First-principles data

Within r2SCAN+rVV10, podlesnoite (BaCa2(CO3)2F2) is found to have a volume of 13 Å³ per atom. Measurements on it find a volume of 13.27 Å³/atom (diffraction). the (100) In7GaSb8 surface (No. 115) was studied in r2SCAN+rVV10, where its semilocal electron affinity equals 4.28 eV and its semilocal ionisation energy equals 4.62 eV. Within the study of adsorption in HSE06 (starting from r2SCAN's structures), the (10-10) Sr3Al3NbSi2O14 surface (No. 150) is found to have an adsorption energy of CO by HSE06 of -0.24 eV. NaSb5O8 (No. 2) was studied in DFT-HSE06, where its magnetic moment equals 0.0 μB per atom. Within DFT-HSE06, AgZn2BO4 (No. 121) is found to have a formation energy of -1.5 eV per atom. ScO2 (C2/m) was studied in DFT-r2SCAN, where its magnetic moment equals 0.0 μB per atom. the (115) VFe4 surface (No. 69) was studied in DFT-r2SCAN, where its surface energy equals 2.6 J/m². The (010) surface of Ag16Sn7IrTe8S16 (Fmm2) was studied in r2SCAN+rVV10, where its surface energy equals 0.4 J/m². Hf2SnC MAX phase (pH: 7) was studied in a Pourbaix diagram (r2SCAN, with tabulated energies of ions and oxides), where its driving force to decompose in water at pH 7 and 1.23 V equals 7.24 eV per atom, its share of its atoms other than O and H that dissolve or leave as gas at pH 7 and 1.23 V equals 25 % and its volume of the solids with oxygen that it turns into at pH 7 and 1.23 V, over its own equals 1.5. CsSb2F7 (No. 15) was studied in DFT-r2SCAN, where its shear modulus equals 10 GPa and its Young's modulus equals 25 GPa. CaBi2O4 (No. 12) was studied in DFT-r2SCAN, where its formation energy equals -1.8 eV per atom. Within r2SCAN+rVV10, Sr3P4 (No. 43) is found to have a density of 3.57 g/cm³, an energy above competing phases of -21 meV/atom and a cohesive energy of 4.02 eV/atom.